First-principles data

Ca2Au2AsSb (P3m1), (0001) plane strained biaxially by +2% by GGA-PBEsol → atomic volume 22.9 Å³/atom
PbNiC2O6 (R-3m), at a pressure of 2.5 GPa by GGA-PBEsol → atomic volume 11.0 Å³/atom
ZnO2 (Pa-3), +1% uniaxial strain along [110] by r2SCAN meta-GGA → atomic volume 9.7 Å³/atom
C2H16Ga9N (P21) by PET-OMat-S+D3(BJ) (machine-learned potential) → atomic volume 14.0 Å³/atom
ordered Ga0.625Al0.375As (R3m), R3m ordered phase, 38% dissimilar pairs by SevenNet-l3i5 (machine-learned potential) → atomic volume 23.8 Å³/atom
TiMo3 (Fm-3m), (111) plane strained biaxially by +2% by MACE-MPA-0 (machine-learned potential) → atomic volume 16.1 Å³/atom
HfAl2F8 (C2/m), (010) plane strained biaxially by +2% by HSE06 hybrid DFT → atomic volume 14.0 Å³/atom
half-Heusler TiNiPb by r2SCAN meta-GGA → atomic volume 18.0 Å³/atom
Mg2Ge2P3As (Pm) by r2SCAN meta-GGA → atomic volume 22.9 Å³/atom
C3H3N7S3 (P-1) by rVV10 → atomic volume 13.4 Å³/atom
AgAlHBr3 (P1) by GGA-PBEsol → atomic volume 28.2 Å³/atom
C2H6Br2SSe (P21/c), at a pressure of 0.5 GPa by r2SCAN+D3(BJ) → atomic volume 14.4 Å³/atom; vs observed: C2H6Br2SSe (P21/c) at ambient pressure: volume 14.88 Å³/atom (100 K, diffraction)